* tristrontium aluminate (space group I4/mmm), biaxial ε∥ = +1.6%, (001) plane: HSE calculated minimum direct band gap 4.020 eV; vs experimental value: unstrained Sr3Al2O6 (Pa-3): band gap = 6.3 eV
* BiSc3Se6 (space group Pm): r²SCAN+D3(BJ) calculated minimum direct band gap 1.668 eV
* AgAlSe2O8 (space group C2/m): DD-PBE0 calculated minimum direct band gap 5.460 eV
* boron nitride (space group Fmm2), biaxial ε∥ = +1%, (010) plane: DD-PBE0 calculated minimum direct band gap 6.483 eV; vs experimental value: BN (hexagonal layered, P63/mmc): smallest direct gap = 6.36 eV (film, 300 K, photocurrent excitation spectroscopy)